Compound	Symmetry	Case	Functional	Calculated E_gap [eV]	measured
SrCdO2	P3121	-	r2SCAN+rVV10	1.90	-
AuGaSe2	C2	-	HSE06	2.28	-
Ag (elemental silver)	-	+2% [110] uniaxial strain, lateral dimensions fixed	HSE06	0.00	unstrained Ag (Fm-3m): band gap 0 eV (a metal, no gap)
BeAg2PbS4	I-4	-	DD-r2SCANH	0.89	-
Ca2RuGa3	R-3m	-	HSE06	0.00	-
SrCu3O4	Cmmm	-1% axial strain in the [010] direction	r2SCAN	0.47	-
CdHg2Se2Te	Cmc21	-	SOGGA11-X	2.07	-
Mg2KInS4	I-42m	fixed Mg2AgInS4 cell	HISS	4.34	-
alpha-potassium tetrahydroborate	F-43m	-	TPSS	6.80	-
YAgGe2S4	P2/m	-	RS-DDH	0.97	-
Li2Cu	I4/mmm	fixed Ag2Cu cell	r2SCAN+D3(BJ)	0.00	-
LiO (lithium peroxide)	P-6m2	4 GPa	PBEsol+D3(BJ)	1.50	LiO (P63/mmc) at ambient pressure: optical gap 3.0 eV (powder, 295 K, UV/Vis diffuse reflectance)
ZnSnCl6	R-3	fixed CdSnCl6 cell	HSE06	2.83	-
ZrCuGaSn	P-1	-	HSE06	0.00	-
SiTe2F5	C2/m	-	GAM	0.00	-
SrCdIn2Sn	I4mm	-	HSE06	0.00	-